Simulation summary

magnesite (magnesium carbonate) in R-3c was studied in DFT (r2SCAN), where its density equals 3.018 g/cm³, its ⟨dNN⟩ equals 1.448 angstrom, its a-axis lattice constant equals 4.636 angstrom, its cell parameter along the c axis equals 14.95 angstrom and its average distance from the Mg site to its 6 nearest neighbors equals 2.100 angstrom. Measurements on MgCO3 (R-3c) find a density of 3.037 g/cm³ (magnesite) and a = 4.633, c = 15.016 Å (magnesite). Within DFT-PBE, layered hexagonal aluminum nitride (biaxial ε∥ = +1.5%, (10-10) plane) (remark: doubtful) is found to have a static dielectric constant of 239.6. Experimentally, unstrained AlN (P63mc) has a static permittivity of 9.1 (zero frequency). Within GFN1-xTB (tight binding), In4GaP3As2 in R3m is found to have a volume per atom of 26.0 Å^3/atom. Within CHGNet 0.3.0 (machine-learned potential), hcp aluminum in P63/mmc is found to have a shear modulus (VRH average) of 11.78 GPa, a VRH Young's modulus of 33.01 GPa, an elastic constant C11 of 80.46 GPa, an elastic constant C12 of 50.70 GPa, an elastic constant C13 of 45.50 GPa and an elastic constant C33 of 63.68 GPa. When Al (Fm-3m) is measured, the Young's modulus is 70.3 GPa (99% purity). When Al (fcc, Fm-3m) is measured, the shear modulus is 26 GPa. Within r²SCAN+D3(BJ), a sheet of Ge2P2Te is found to have a WF of 5.06 eV. K4SnS4 in P-43m was studied in PET-MAD-S 1.6 (machine-learned potential), where its bulk modulus B equals 20 GPa. Within DFT (r2SCAN), a sheet of ordered PtSe0.25S1.75 (in-plane strain: +2%, biaxial) (remark: doubtful) is found to have a CBM depth below vacuum of 4.80 eV. Within MACE-MPA-0 (machine-learned potential), ordered Ta2.5Nb2.5N6 in P321 is found to have a bulk modulus B of 284 GPa. selenium in Pmc21 (at 4 GPa) was studied in DFT-PBEsol, where its electronic DOS in a window of about ±0.2 eV centered on the Fermi energy equals 0.424 states/eV per atom and its enthalpy relative to the P3221 phase equals 57.15 meV/atom. A sheet of Hf4S3Te3Se2 was studied in DFT-PBE, where its a-axis lattice constant equals 3.782 angstrom, its length of lattice vector b equals 13.10 angstrom, its ⟨dNN⟩ equals 2.652 angstrom, its geometric thickness (center to center of the outermost atoms) equals 3.926 angstrom, its shortest Te nearest-neighbour distance equals 2.884 angstrom and its maximum distance from Te to its first-shell neighbors equals 2.923 angstrom. Ge3Si in P-4m2 (-0.75% uniaxial strain along [100]) was studied in Tersoff (force field) (remark: without LO-TO splitting), where its highest optical phonon frequency at Γ equals 435 cm-1. Within rSCAN, SnWO5 in I4mm (at 6 GPa) is found to have a theoretical min. direct gap of 3.043 eV. Within BLYP, vanadium nitride in P-6m2 (constrained to the TaN lattice) is found to have a DOS at EF of 0.168 states/eV per atom and an average band velocity magnitude at EF of 1.925 10⁵ m/s. Rb2AgMnF6 in Fm-3m (uniaxially strained by -0.8% along [111]) was studied in vdW-DF-cx, where its magnetic moment equals 0.40 μB/atom. Within DFT-PBEsol, GaAl3N4 in Cm is found to have a volume per atom of 10.7 Å^3/atom. CoNbSe4 in P-6m2 (biaxial ε∥ = -1%, (0001) plane) was studied in rev-vdW-DF2, where its lattice strain Δd/d0 of the (0001) planes equals 0.751 %. zincblende beryllium oxide was studied in MACE-MPA-0 (machine-learned potential), where its ΔHf equals -2.89 eV atom⁻¹. In experiments on BeO (bromellite, P63mc), the formation enthalpy is -609.4 kJ/mol (298.15 K). Within PBE+D3(BJ), W2Re2S7Se in P3m1 is found to have a theoretical bandgap of 0.00 eV. cubic copper nitride (uniaxially strained by -2.4% along [001]) was studied in hybrid DFT (HSE06), where its theoretical bandgap equals 0.80 eV. In experiments on unstrained Cu3N (anti-ReO3, Pm-3m), the optical gap is 1.92 eV (UV-vis absorption). Na3In2Cl5 in C2/m (on the lattice of Na3Ag2Cl5) was studied in AM05, where its theoretical bandgap equals 2.30 eV. ScCuS2 in P3m1 was studied in DFT-PBE, where its volume per atom equals 18.4 Å^3/atom. As measured, it has a volume of 18.40 Å³/atom (diffraction). Within DFT (r2SCAN), NiCd3 in Pm-3m is found to have an elastic constant C44 of 44.35 GPa, a Poisson's ratio from the Hill-averaged bulk and shear moduli of 0.359, a polycrystalline longitudinal sound velocity of 3.733 km/s, an aggregate shear-wave velocity VS of 1.751 km/s and a θD^el of 225.9 K. Within DFT-PBE, Cr2HfGe2 in P2/c is found to have a maximum atom-resolved spin moment of 2.160 μB. Within DFT-PBEsol, Hf2TiCN2 in I4mm is found to have an electronic DOS in a window of about ±0.2 eV centered on the Fermi energy of 0.315 states/eV per atom.